Computed values

r²SCAN gives ZnNi4Yb [F-43m] (remark: doubtful) a density of electronic states g(E) within roughly 0.2 eV on either side of the Fermi level of 0.869 states/eV per atom and a spin polarization ratio near the Fermi energy of -49.25 %.
vdW-DF-cx gives Pb2TeSe6 [C2/m] (remark: doubtful: it includes the strain energy of another functional's geometry) an E_form of -0.1 eV/atom.
PET-OMat-S (machine-learned potential) predicts that TiAg [Pmma] (+2.4% biaxial strain in the (010) plane) (remark: without LO-TO splitting) has a highest-frequency Γ mode without LO–TO splitting of 184 cm^-1.
PET-OMat-S (machine-learned potential) predicts that NiCo3Fe6 [Amm2] has a Debye characteristic temperature from elastic data of 422.2 K.
r²SCAN gives Mg3HgS2Se2 [R3m] (on the lattice of Cd3HgS2Se2) a theoretical Eg^dir of 1.383 eV.
r2SCAN0+SOC predicts that AlGa2B2N5 [R3m] has a V/N of 9 Å^3/atom.
LDA predicts that Li2O [Fm-3m] ([110] axis strained uniaxially by +0.8%) has a theoretical bandgap energy of 4.9 eV. As measured, unstrained Li2O (Fm-3m) has a band gap of 8.0 eV.
r²SCAN gives PtRh2Al4 [Cmmm] a resistivity ρ at 300 K of 12 μΩ·cm.